Simulation summary

Within DFT (r2SCAN), ThCoC (P42/mmc) is found to have a net magnetic moment μ of 0.00 μB/atom.
Within DFT (PBE), Cl6ThTl2 (P-3m1) is found to have a net magnetic moment μ of 0.00 μB/atom.
CuMg2NiO4 (P2/m) was studied in r²SCAN+U, where its net magnetic moment μ equals 0.00 μB/atom.
Be2BrF3 (Ima2) was studied in DFT (r2SCAN), where its net magnetic moment μ equals 0.00 μB/atom.
Rb2MnF5 (P4/mmm) was studied in r²SCAN+U+rVV10, where its net magnetic moment μ equals 0.00 μB/atom.
Within DFT (r2SCAN), BePt (Pnma) is found to have a net magnetic moment μ of 0.00 μB/atom.
Within HSEsol, ZnTe (zinc telluride) (P6422) is found to have a net magnetic moment μ of 0.00 μB/atom.
Within DFT (r2SCAN), LiNbOsSn (F-43m) is found to have a net magnetic moment μ of 0.00 μB/atom.
Within DFT (r2SCAN), Ag3RbSe2 (C2/m) is found to have a net magnetic moment μ of 0.00 μB/atom.
Within DFT (r2SCAN), NbCl5 (niobium pentachloride) (P-1) is found to have a net magnetic moment μ of 0.00 μB/atom.
Within DFT (r2SCAN), Li2PRh (P63/mmc) is found to have a net magnetic moment μ of 0.00 μB/atom.
F6InY (P-1) was studied in DFT (r2SCAN), where its net magnetic moment μ equals 0.00 μB/atom.
FeI4Li2 (P-42m) was studied in DFT (r2SCAN), where its net magnetic moment μ equals 0.00 μB/atom.
Within DFT (r2SCAN), AgB4O8Sm (P21212) (remark: 4f moments left out) is found to have a net magnetic moment μ of 0.00 μB/atom.
Li2Mn2OTe2 (I4/mmm) was studied in DFT (r2SCAN), where its net magnetic moment μ equals 0.00 μB/atom.
CHf3O4 (R-3m) was studied in DFT (r2SCAN), where its net magnetic moment μ equals 0.00 μB/atom.
CoMnSe2 (I-42d) was studied in r²SCAN+rVV10, where its net magnetic moment μ equals 0.50 μB/atom.
Within PBE+U, NaFeO2 (P41212) is found to have a net magnetic moment μ of 0.00 μB/atom. As measured, NaFeO2 (R-3m) has a saturation moment per atom of 1.25 μB (in a saturating field, pulsed-field magnetization to 25 T).
Fe2GePt (F-43m) was studied in DFT (r2SCAN), where its net magnetic moment μ equals 1.42 μB/atom.
Within DFT (r2SCAN), Lu3IrO6 (R-3) is found to have a net magnetic moment μ of 0.00 μB/atom.
Be2MnPt (F-43m) was studied in DFT (r2SCAN), where its net magnetic moment μ equals 0.86 μB/atom.
CaLaMgO6Ta (Pc) was studied in DFT (r2SCAN), where its net magnetic moment μ equals 0.00 μB/atom.
Br3KMn (Pnma) was studied in DFT (r2SCAN), where its net magnetic moment μ equals 0.00 μB/atom.
ZnTaO3F (P-1) was studied in r²SCAN+rVV10, where its net magnetic moment μ equals 0.00 μB/atom.